DFT results

SOGGA gives trigonal As2 O6 Ra1 (P3̄1m) (+2.4% uniaxial strain along [1-100]) an E_strain of 4.145 meV/atom and a longitudinal stress in uniaxial tension (+) or compression (−) of 4.125 GPa. MACE-MPA-0 (machine-learned potential) gives ZrCu2Pb (P63/mmc) (remark: without LO-TO splitting) a maximum zone-center phonon frequency (no LO-TO splitting) of 213 1/cm. r2SCAN+D3(BJ) gives monoclinic Hf1 S2 Se2 Sn1 (P2/m) a bulk modulus B_0 of 34 GPa. DFT-PBEsol gives monoclinic Co4 Pd1 Pt3 (Cm) (+1.5% shear strain between [100] and [010]) a N(E) within ~0.2 eV of E_F of 0.949 states/eV per atom, a spin polarization near the Fermi level of -70.09 %, a maximum site-projected spin moment of 1.902 μB and a shear component of the stress tensor of 1.241 GPa. DFT-PBEsol predicts that rhombohedral ordered In₀.₂₅Ga₀.₇₅N (R3m) (+4.5% shear strain between [0001] and [1-100]) has a computed band gap of 0.52 eV. Experimentally, In0.25Ga0.75N (alloy, P63mc) has a band gap of 2.55 eV (film, 105 nm, 295 K, optical transmission). DFT-PBEsol gives rhombohedral Al3 B1 N6 Sc2 (R3) (on the lattice of Ga2Al3BN6) a computed band gap of 3.20 eV. TM predicts that orthorhombic Co1 Pt4 Si1 (Cmmm) has a mean atomic volume of 13.8 A^3/atom. DFT (LDA) predicts that cubic Co2 Zr1 (Fd3̄m) has a N(E) within ~0.2 eV of E_F of 1.226 states/eV per atom. DFT (r2SCAN) gives tetragonal ordered Mg₀.₄Cd₀.₂Zn₀.₄O (I4̄m2) a ΔE_f of -2.05 eV atom⁻¹. DFT-PBEsol predicts that CsCd4N2As (P4/mmm) has a mean atomic volume of 22.0 A^3/atom. MACE-MPA-0+D3(BJ) (machine-learned potential) gives monoclinic Pt1 S4 Zr1 (P2/m) (+1% biaxial strain in the (100) plane) an E_strain of 1.638 meV/atom and an average in-plane normal stress (+ tensile, − compressive) of 1.276 GPa. DFT (r2SCAN) predicts that zinc-blende Si₀.₅Sn₀.₅ has a mass density of 4.479 g cm⁻³, an avg. NN distance r_NN of 2.605 Å, a length of lattice vector a of 6.015 Å and a shortest interatomic distance involving Sn of 2.605 Å. rMS-RPBEl gives tetragonal Cr2 Fe1 Ga1 N1 (P4/mmm) (+1.2% biaxial strain in the (001) plane) a N(E) within ~0.2 eV of E_F of 0.638 states/eV per atom, a spin polarization near the Fermi level of -29.60 % and a maximum site-projected spin moment of 2.045 μB. DFT (LDA) gives VFe2Al (Fm-3m) a N(E) within ~0.2 eV of E_F of 0.118 states/eV per atom. DFT (LDA) gives anticotunnite magnesium germanide a N(E) within ~0.4 eV of E_F of 0.204 states/eV per atom. PET-OMat-S (machine-learned potential) gives AgNi8In3 (R3m) (+1.5% biaxial strain in the (10-10) plane) an E_strain of 3.263 meV/atom and an average in-plane normal stress (+ tensile, − compressive) of 2.504 GPa.